DFT results

r²SCAN+D3(BJ) predicts that monoclinic Ti₃CN₂ (space group C2/m, no. 12) has a calculated bandgap energy of 0.0 eV.
HSE gives monoclinic niobium(V) oxybromide (space group C2/m, no. 12) a calculated direct band gap of 2.372 eV.
In the lab, Si0.75Ge0.25 (diamond-type random alloy, Fd-3m) shows a highest zone-centre phonon of 502 cm⁻¹ (film, 300 K, Raman scattering). Tersoff (force field) predicts that orthorhombic GeSi₃ (space group Pmn2₁, no. 31) (biaxially strained by -1.5% in the (001) plane) (remark: without LO-TO splitting) has a maximum zone-center phonon frequency (no LO-TO splitting) of 534 cm⁻¹.
rev-vdW-DF2 gives monoclinic GaAl (space group Cm, no. 8) (+2.25% shear, axes [001] and [010]) a calculated bandgap energy of 0.0 eV.
MACE-MPA-0 (machine-learned potential) gives rhombohedral WCo₃GeSi₃ (space group R3, no. 146) a volume of 12 Å³ per atom.
r²SCAN predicts that cubic GaAl₃N₄ (space group P4̄3m, no. 215) has a volume of 11 Å³ per atom.
LDA gives orthorhombic BaSrHfNbO₆ (space group Pmmm, no. 47) (remark: doubtful: it includes the strain energy of another functional's geometry) a formation energy per atom of -3.4 eV per atom.
GGA-PBE predicts that Ta3Mn2Co5B5 (space group Pmmn) has a magnetic moment of 0.2 Bohr magnetons per atom.
PET-OMat-S (machine-learned potential) gives tetragonal Be₂Cd₃S₄Te (space group I4̄m2, no. 119) a Voigt–Reuss–Hill shear modulus of 16.99 GPa, a polycrystalline Young's modulus (Hill) of 46.61 GPa, a C11 of 87.23 GPa, a C12 of 38.39 GPa, a C13 of 51.25 GPa and a C33 of 91.56 GPa.
HSE predicts that a sheet of CuTe2Cl has an ionisation energy of 5.9 eV.
PET-OMat-S (machine-learned potential) predicts that hexagonal Y₂MnFeO₆ (space group P6̄m2, no. 187) (pressurized to 16 GPa) (remark: not the ground state) has a volume of 12 Å³ per atom.
GGA-PBEsol predicts that orthorhombic La₂IrSn₄ (space group Amm2, no. 38) (biaxially strained by +2% in the (010) plane) has a unit-cell parameter a of 4.650 Å, a lattice parameter b of 4.511 Å, a c-axis lattice parameter of 17.78 Å, a crystal density of 8.416 g/cm³, a mean distance to the closest neighbouring atom of 2.871 Å and a minimum first-shell coordination distance d_min of Sn of 2.573 Å.
GGA-PBE gives trigonal ScGaN₂ (space group P3m1, no. 156) (+3% (112̄0) biaxial strain, out-of-plane dimension fixed) a calculated bandgap energy of 1.7 eV.
MACE-MPA-0 (machine-learned potential) predicts that monoclinic Ga₂NbSbO₈ (space group Cm, no. 8) has a lowest zone-center optical phonon frequency (negative if imaginary) of 86.72 cm⁻¹.
GGA-PBEsol gives trigonal Hg₄SeTe₃ (space group P3m1, no. 156) a Voigt–Reuss–Hill shear modulus of 13.34 GPa, a polycrystalline Young's modulus (Hill) of 36.29 GPa, a C11 of 61.79 GPa, a C12 of 37.52 GPa, a C13 of 29.14 GPa and a C33 of 73.90 GPa.
Experimentally, GaN (F-43m) has a band gap of 3.3 eV (cubic). HSE06@PBE predicts that cubic gallium(III) nitride has a calculated direct band gap of 2.736 eV.
GGA-PBEsol gives monoclinic Ta₃NbTi₂C₆ (space group C2, no. 5) (pressurized to 20 GPa) a DOS within ~0.4 eV of EF of 0.295 states/eV per atom.
Experiment gives EuCo2Al9 (P6/mmm) a = 7.865, c = 3.898 Å (293 K, diffraction). GGA-PBE gives EuCo2Al9 (space group P6/mmm) a unit-cell parameter a of 7.877 Å, a c-axis lattice parameter of 3.878 Å, a crystal density of 4.085 g/cm³, a mean distance to the closest neighbouring atom of 2.510 Å, a minimum first-shell coordination distance d_min of Co of 2.274 Å and a longest Co–neighbour distance in the first coordination sphere of 2.544 Å.
PET-OMat-S (machine-learned potential) predicts that tetragonal Ag₅Cl₄Br (space group I4/mmm, no. 139) has a volume of 23 Å³ per atom.
MACE-MPA-0 (machine-learned potential) gives rhombohedral Mg₂PBr (space group R3̄m, no. 166) a C44 of 10.43 GPa.
GGA-PBEsol predicts that TiPdSi4 (space group Amm2) has a volume of 14 Å³ per atom.
BLYP predicts that rhombohedral PbMg₃S₄ (space group R3m, no. 160) (pressurized to 2 GPa) (remark: doubtful) has a harmonic mean of the directional hole effective masses of 2.189 m₀.
Experimentally, HfO2 (P21/c) has a Debye temperature of 484 K (polycrystal, from elastic constants, from sonic-resonance elastic moduli). Experimentally, HfO2 (phase not stated) has a Poisson's ratio of 0.2. GGA-PBE gives cubic HfO2 (space group Fm-3m) a VRH Poisson's ratio of 0.294, a polycrystalline longitudinal elastic wave velocity vl of 6.191 km s⁻¹, an aggregate shear-wave velocity VS of 3.343 km s⁻¹ and a Debye temperature from elastic constants of 503.8 K.
GGA-PBE gives hexagonal Ag₆GaSb (space group P6̄m2, no. 187) a formation energy per atom of 0.0 eV per atom.